First-principles data

compound; space group; case; measured; method; remark; result
barium orthotitanate (Ba2TiO4); I4/mmm; on the lattice of Ba2HfO4; -; PBEsol; -; "second-order elastic constant C33 97.12 GPa; second-order elastic constant C44 43.85 GPa"
BaIn2; P4/nmm; -; -; r2SCAN; -; K_0 31 GPa
GeTaCSn; Pmm2; -; -; optB86b-vdW; -; "electronic density of states near the Fermi level (within about 0.2 eV) 0.545 states/eV per atom; average band velocity magnitude at E_F 4.548 10⁵ m/s"
SrPbSbI; R3m; -; -; rev-vdW-DF2; -; atomic volume 38.2 Å3/atom
sudburyite (PdSb); P63/mmc; at 4 GPa; PdSb (P63/mmc) at ambient pressure: volume 20.10 Å³/atom (diffraction); PET-OMAD-S (machine-learned potential); -; atomic volume 19.5 Å3/atom
SnO2; P42/nmc; -; -; vdW-DF-cx; -; lowest q = 0 optical phonon frequency ν_opt (minus sign if imaginary) 74.96 cm⁻¹
SrSiN2; P4/nmm; -; SrSiN2 (P21/c): volume 13.71 Å³/atom (150 K, diffraction); PBE; -; atomic volume 12.9 Å3/atom
cubic NaTaO3; Pm-3m; +1.5% uniaxial strain along [001]; -; PBE; -; "strain energy E_s 3.448 meV per atom; uniaxial normal stress (compression negative) 5.862 GPa"
Cs6Cl5Br; Cmmm; -; -; revPBE; doubtful: it includes the strain energy of another functional's geometry; enthalpy of formation -1.80 eV/atom
KAs4O6I; P6/mmm; -; -; PBE; -; effective mass of electrons 0.38 mₑ
In2Ga2SSe3; P3m1; -3% uniaxial strain along [11-20], other dimensions held; -; PBE+D3(BJ); -; "strain energy E_s 5.939 meV per atom; uniaxial normal stress (compression negative) -2.516 GPa"
B3AlN2As2; P3m1; on the lattice of B3AlN2P2; -; LDA; -; electronic density of states near the Fermi level (within about 0.2 eV) 0.034 states/eV per atom
Ga3ScAl2N6; P31m; +1% biaxial strain in the (0001) plane; -; PBE; -; effective mass of electrons 0.23 mₑ
HfTiO4; I-4m2; -; -; PBE; -; atomic volume 12.8 Å3/atom
WMo3N4; P-6m2; -; -; PBE; -; electronic density of states near the Fermi level (within about 0.4 eV) 0.397 states/eV per atom
Sc2GaAlO6; P-6m2; -1.2% biaxial strain in the (0001) plane; -; HSE06; -; calculated direct gap E_g,dir 5.184 eV